compound  space group  case  measured  method  remark  result
C3H5AuIN  P21/m  -  -  HSE06+BSE  -  Eb^exc of the direct-exciton ground state 1.184 eV; energy of the lowest optically active exciton 3.300 eV; BSE refractive index at 589 nm 1.997
LaPdO4  P-1, no. 2  -  -  PET-OMat-S (machine-learned potential)  -  lowest Γ-point phonon frequency excluding acoustic modes (imaginary reported as negative) 40.68 1/cm
Ni12AlP3  P4/mmm  at 12 GPa  -  HSE06  -  mean atomic volume 9.9 Å³ per atom
Ba2CoAuN2  Pmmm, no. 47  -  -  r2SCAN  -  density ρ 7.560 g/cm3; mean NN distance 2.216 Å; unit-cell edge length a 3.633 Å; unit cell dimension b 4.129 Å; lattice parameter c 8.179 Å; ⟨dNN⟩ (Au site, 2-fold coordination) 2.065 Å
Sc2OS2  P4/nmm, no. 129  -  -  rVV10  -  calculated energy gap 0.00 eV
Zn2GaIn  Pmma  -  -  MS-PBEl  doubtful: it includes the strain energy of another functional's geometry  ΔHf 0.07 eV atom⁻¹
C7H7Cl2CuN7  P-1  at 1.5 GPa  -  rVV10  doubtful: the cell isn't fully relaxed  highest spin magnetic moment among all atomic sites 0.530 Bohr magnetons
In2SnCl4  C2/m, no. 12  -  -  PBEsol  -  density ρ 3.523 g/cm3; mean NN distance 2.863 Å; unit-cell edge length a 15.69 Å; unit cell dimension b 4.083 Å; lattice parameter c 8.421 Å; conventional-cell β 121.1 degrees
Ti6AlGa2N3  C2/m, no. 12  C2/m ordered phase, 33% dissimilar pairs  -  r2SCAN  -  density ρ 5.275 g/cm3; mean NN distance 2.257 Å; unit-cell edge length a 5.170 Å; unit cell dimension b 8.956 Å; lattice parameter c 13.59 Å; conventional-cell β 97.26 degrees
wurtzite HgS  -  -  HgS (phase not stated): Debye temperature 152 K (calorimetric, extrapolated to 0 K)  vdW-DF3-opt1  -  Debye characteristic temperature from elastic data 151.4 K
VMnAl2  P4/mmm, no. 123  +3% biaxial strain in (001), no Poisson relaxation  -  LDA  doubtful  mean Fermi speed 2.939 10⁵ m/s
body-centered cubic Ag  -  -  -  r2SCAN  -  density of states within about 0.2 eV of the Fermi energy 0.272 states/eV per atom; mean Fermi speed 14.40 10⁵ m/s
AlTeS  P2_1/c, no. 14  [010], [001] shear strain component = +4.5%  -  HSE06  -  density of states within about 0.4 eV of the Fermi energy 0.169 states/eV per atom
ramsdellite TiO2  -  biaxially strained by -1% in the (100) plane  unstrained TiO2 (Pnma): volume 11.43 Å³/atom (diffraction)  r2SCAN  -  mean atomic volume 11.2 Å³ per atom
Cs2NaP  P63/mmc  -  -  r2SCAN  without LO-TO splitting  highest Γ-point phonon frequency 177 1/cm
RhPd8  I4/mmm, no. 139  -  -  r2SCAN  -  mean atomic volume 14.8 Å³ per atom
Ta4IrCu3  Pmmm, no. 47  -  -  SevenNet-0 (machine-learned potential)  -  ΔHf -0.02 eV atom⁻¹
ZrNbMo2N4  P-3m1, no. 164  -  -  MACE-MPA-0 (machine-learned potential)  -  ΔHf -0.76 eV atom⁻¹
ordered RuAsTe0.5Se0.5  P-1, no. 2  -  -  HSE06  -  unit-cell edge length a 6.185 Å; unit cell dimension b 6.208 Å; lattice parameter c 6.267 Å; density ρ 8.385 g/cm3; mean NN distance 2.456 Å; shortest Ru–X distance (X in the first shell) 2.383 Å
C4H12Br2CuN20  P4nc  -  -  r²SCAN+D3(BJ)-ATM  -  magnetic moment per atom 0.03 μ_B/atom
ordered Mg0.25Cd0.25Hg0.5Te  P4mm, no. 99  -  -  PBEsol  -  mean atomic volume 27.0 Å³ per atom
TlVS2O8  C2/m, no. 12  -  -  mBEEF  doubtful: it includes the strain energy of another functional's geometry  ΔHf -1.86 eV atom⁻¹
InZrN2  P4/mmm, no. 123  -  -  PBEsol  -  mean atomic volume 12.5 Å³ per atom
NaC  I4_1/acd, no. 142  -  -  evGW0@r²SCAN  -  calculated smallest valence-to-conduction band gap at the same k-point 6.407 eV